Simulation summary

PbMgSe2 (P3m1, no. 156) by HSE06@PBE -> computed smallest direct gap 2.279 eV
YInN2 (P3m1) by MACE-MPA-0 (machine-learned potential) (remark: without LO-TO splitting) -> highest zone-center phonon frequency 506 cm⁻¹
Ba3Al2Si2 (Immm, no. 71), +1% (001) biaxial strain, out-of-plane dimension fixed by PBEsol -> density of states within about 0.2 eV of the Fermi level 0.506 states/eV per atom, energy relative to the unstrained cell 1.545 meV/atom, mean in-plane stress, positive in tension 0.877 GPa
BaCaAl7Ga (P2, no. 3), -2% isotropic strain within the (010) plane by SevenNet-l3i5 (machine-learned potential) -> volume 22.2 Å³ per atom
Pb2ScTaO6 (P4/mmm), at 8 GPa by PW91 -> computed smallest direct gap 1.964 eV
Hg6SSe5 (Cm, no. 8), at the lattice parameters of Cd6SSe5 by vdW-DF-cx+U -> computed band gap 0.00 eV
Cu2InAlSe4 (P-3m1, no. 164) by PBE -> computed band gap 0.49 eV
Pb3ZrTi2O9 (Pmm2), +1.6% biaxial strain in the (001) plane, other dimensions held by PBE -> computed band gap 2.24 eV
TiRuO4 (P21/c, no. 14), at 5 GPa by PBEsol -> volume 9.3 Å³ per atom
hexagonal-diamond Ge (P63/mmc) by r2SCAN (remark: without LO-TO splitting) -> highest zone-center phonon frequency 299 cm⁻¹ [expt.: highest zone-centre phonon = 299 cm⁻¹ (4-layer polytype, powder, Raman)]
Cs3Rb (Fm-3m, no. 225), +2% isotropic strain within the (111) plane by PBEsol -> volume 105.0 Å³ per atom
CuAu-ordered Ga2PAs, +1% isotropic strain within the (001) plane by r²SCAN+rVV10 -> energy relative to the unstrained cell 2.256 meV/atom, mean in-plane stress, positive in tension 1.440 GPa
InAl2P3 (P3m1, no. 156) by PET-OMat-S (machine-learned potential) -> bulk modulus 74 GPa
In3Cu5O4 (Cm), -3% biaxial strain in the (010) plane by r2SCAN -> volume 15.5 Å³ per atom
PbTi2SnO6 (P4/mmm, no. 123), at 6 GPa by PBEsol -> volume 11.6 Å³ per atom
MgB2TiO6 (R-3, no. 148), +1.6% isotropic strain within the (11-20) plane by SevenNet-0 (machine-learned potential) -> energy relative to the unstrained cell 3.580 meV/atom, mean in-plane stress, positive in tension 3.716 GPa
LuAgSSe (I41md, no. 109) by PET-MAD-S 1.6 (machine-learned potential) (remark: without LO-TO splitting) -> highest zone-center phonon frequency 265 cm⁻¹
PbSrHf2O6 (I-42m, no. 121) by PBE -> volume 14.1 Å³ per atom
LaTiAl4 (P6/mmm, no. 191), +4.5% axial strain along [11-20] at fixed cross-section by PET-MAD-S 1.6 (machine-learned potential) (remark: without LO-TO splitting) -> highest zone-center phonon frequency 342 cm⁻¹
TiMoN2 (P63/mmc, no. 194) by r2SCAN -> formation energy -1.08 eV per atom
AgCuAl2O4 (P-6m2, no. 187), at 9 GPa by PET-MAD-S 1.6 (machine-learned potential) -> volume 10.0 Å³ per atom
HfZrO4 (I-4m2, no. 119) by RPBE -> computed smallest direct gap 4.237 eV
SnO2 (P3121, no. 152), +1% (10-10) biaxial strain, out-of-plane dimension fixed by PBEsol -> computed band gap 1.73 eV [expt.: unstrained SnO2 (P42/mnm): band gap = 3.5 eV (approximate)]
NbMoRu6 (P4/mmm, no. 123) by PBE -> formation energy -0.07 eV per atom
L12 MnNi3 (Pm-3m), -2.25% biaxial strain in the (001) plane by PBE -> volume 11.1 Å³ per atom [expt.: unstrained MnNi3 (Pm-3m): volume = 11.60 Å³/atom (diffraction)]
CuTiS2 (P-3m1, no. 164) by PBEsol (remark: doubtful: it includes the strain energy of another functional's geometry) -> formation energy -0.99 eV per atom
AgSbSSe (R3m) by LDA (remark: without LO-TO splitting) -> highest zone-center phonon frequency 347 cm⁻¹
WMoO6 (P21/m, no. 11), +3% (001) biaxial strain, out-of-plane dimension fixed by PBE -> mean in-plane stress, positive in tension 10.12 GPa
Heusler FeCo2In (Fm-3m) by RPBE -> mean Fermi velocity 5.671 10⁵ m/s, largest spin moment on one atom 2.805 μB
Pt2SnTe6 (P-3m1, no. 164) by PBE+D3(BJ)-ATM -> volume 26.2 Å³ per atom
Au2GeO2 (C2/c, no. 15) by PBEsol -> computed smallest direct gap 0.910 eV
W2MoGeSi5 (Fmm2), +2.4% biaxial strain in the (001) plane by LDA (remark: doubtful) -> density of states within about 0.2 eV of the Fermi level 0.095 states/eV per atom